| Compound | Space group | System | Theory | Remark | Result | measured |
|---|---|---|---|---|---|---|
| ordered AlAs0.5P0.5 | P-4m2, #115 | -1% axial strain in the [110] direction | r²SCAN | - | E(ε) − E(0) 0.597 meV atom⁻¹; uniaxial stress (tension positive) -0.849 GPa | - |
| CuSn3O4 | P4mm, #99 | under 1 GPa pressure | DFT-LDA | - | density of states within about 0.2 eV of the Fermi energy 0.198 states/eV per atom | - |
| TaNb2Ru9 | P-3m1, #164 | (10-10) plane strained biaxially by -0.8% | PET-OMat-S (machine-learned potential) | - | V/N 14.7 Å3/atom | - |
| Zr3SiO8 | P-43m | - | GLLB-SC | - | me* 3.45 m_e | - |
| ordered W0.75Mo0.25Se2 | P-6m2, #187 | +0.75% axial strain in the [1-100] direction | GFN1-xTB (tight binding) | - | V/N 19.1 Å3/atom | - |
| Sc4HgPb | P-6m2, #187 | - | SevenNet-0 (machine-learned potential) | - | C44 9.07 GPa | - |
| ordered Ge0.4Si0.6 | Imm2, #44 | - | DFT-LDA | - | V/N 20.9 Å3/atom | - |
| AgIn2Sn2 | I4/mmm, #139 | -1% axial strain in the [110] direction | GGA-PBEsol | - | mean transverse strain ε_trans 0.433 % | - |
| ordered MnS0.5Te0.5 | R3m, #160 | sheared by +2.25% between the [0001] and [11-20] axes | PW91 | - | magnetic moment 2.41 μB per atom | - |
| RuCuGa4 | Pmmm | +1.5% biaxial strain in the (001) plane | MACE-MPA-0 (machine-learned potential) | - | V/N 16.3 Å3/atom | - |
| Hf2Si2PBr | P4mm | - | GGA-PBE | - | Hill-averaged shear modulus GH 56.45 GPa; Young's modulus E in the Hill approximation 137.2 GPa; C11 210.6 GPa; C12 66.70 GPa; C13 65.28 GPa; C33 62.77 GPa | - |
| Sr3HfTi2O9 | P4/mmm, #123 | (100) plane strained biaxially by -1% | GGA-PBEsol | - | E(ε) − E(0) 3.481 meV atom⁻¹; direction-averaged in-plane stress σip (positive for tension) -4.255 GPa | - |
| ε-CoSi | - | - | SevenNet-0 (machine-learned potential) | - | Hill-averaged shear modulus GH 96.53 GPa; Young's modulus E in the Hill approximation 251.0 GPa; C11 337.5 GPa; C12 145.3 GPa; C44 96.83 GPa | C11 = 345.3 GPa (single crystal, 300 K), C12 = 131.3 GPa (single crystal, 300 K), C44 = 118.5 GPa (single crystal, 6.5 K, sound velocities) |
| Na2Sb4O11 | R-3c, #167 | (10-10) plane strained biaxially by +2% | r²SCAN | doubtful | E(ε) − E(0) 6.700 meV atom⁻¹ | - |
| BiSb | Fm-3m, #225 | - | r²SCAN | - | V/N 32.1 Å3/atom | - |
| TiNbCo4 | Pmma, #51 | under biaxial strain of +2.4% in the (010) plane, other dimensions fixed | GGA-PBE | - | density of states within about 0.4 eV of the Fermi energy 1.540 states/eV per atom; spin polarization near the Fermi level -13.93 %; largest atomic spin magnetic moment 0.538 μB | - |
| NaBaZrNbO6 | F-43m, #216 | - | optB88-vdW | - | V/N 13.9 Å3/atom | - |
| In4Ga3P2As5 | R3m, #160 | (0001) plane strained biaxially by +2.4% | GGA-PBE | - | length of lattice vector a 4.296 Å; lattice parameter c 71.44 Å; density 4.822 g/cm³; ⟨dNN⟩ 2.555 Å; minimum first-shell coordination distance d_min of Ga 2.484 Å; distance from Ga to its farthest first-shell neighbor 2.591 Å | - |
| CdSn3O4 | Pmm2, #25 | under 3 GPa pressure | r2SCAN+D3(BJ) | - | distance from Cd to its farthest first-shell neighbor 2.329 Å; ΔV/V0 -5.835 % | - |
| PtTe | R-3m, #166 | (0001) plane strained biaxially by +0.5% | rev-vdW-DF2 | - | density of states within about 0.2 eV of the Fermi energy 0.490 states/eV per atom; average vF 7.695 10⁵ m/s; E(ε) − E(0) 0.567 meV atom⁻¹; direction-averaged in-plane stress σip (positive for tension) 0.732 GPa | - |
| YScGa2N4 | Cm, #8 | fixed YScAl2N4 cell | GGA-PBE | - | calculated smallest direct gap 1.399 eV | - |
| ordered Hf0.5Zr0.5N | P4/mmm, #123 | - | RPBE | - | V/N 12.1 Å3/atom | - |
| ordered PbZr0.5Ti0.5O3 | Fm-3m, #225 | - | r²SCAN | doubtful: it includes the strain energy of another functional's geometry | formation energy -2.66 eV per atom | - |
| GaSc3O6 | R3, #146 | - | GGA-PBEsol | - | V/N 11.1 Å3/atom | - |
| SnSiSSe3 | - | sheet | GGA-PBEsol | - | ⟨dNN⟩ 2.447 Å; out-of-plane distance between the outermost atoms 3.012 Å; length of lattice vector a 3.598 Å; lattice parameter b 6.244 Å; ⟨dNN⟩ (Si site, 6-fold coordination) 2.468 Å | - |
| GaAlAsSb | P3m1 | - | GGA-PBE | - | V/N 27.1 Å3/atom | - |
| KHF2 | I4/mcm | -2.4% biaxial strain in the (110) plane | GGA-PBE | - | E(ε) − E(0) 3.119 meV atom⁻¹; direction-averaged in-plane stress σip (positive for tension) -1.552 GPa | - |
| TiVO4 | Pmmm, #47 | under biaxial strain of -1.5% in the (001) plane, other dimensions fixed | r²SCAN | - | density of states within about 0.4 eV of the Fermi energy 0.303 states/eV per atom; spin polarization near the Fermi level 99.41 %; largest atomic spin magnetic moment 1.106 μB | - |
| AgMnMoO4 | Imma, #74 | - | PBE+U | - | largest atomic spin magnetic moment 4.600 μB | - |
| CoFe2 | Fmmm, #69 | (001) plane strained biaxially by -2% | r²SCAN | - | density of states within about 0.2 eV of the Fermi energy 0.418 states/eV per atom; average vF 5.494 10⁵ m/s; spin polarization near the Fermi level -38.99 %; largest atomic spin magnetic moment 2.705 μB | - |
| TaNbCN | Pm | +3% uniaxial strain along [100] | GGA-PBE | - | V/N 13.8 Å3/atom | - |
| MgAgN | F-43m, #216 | - | GGA-PBEsol | - | formation energy 0.17 eV per atom | - |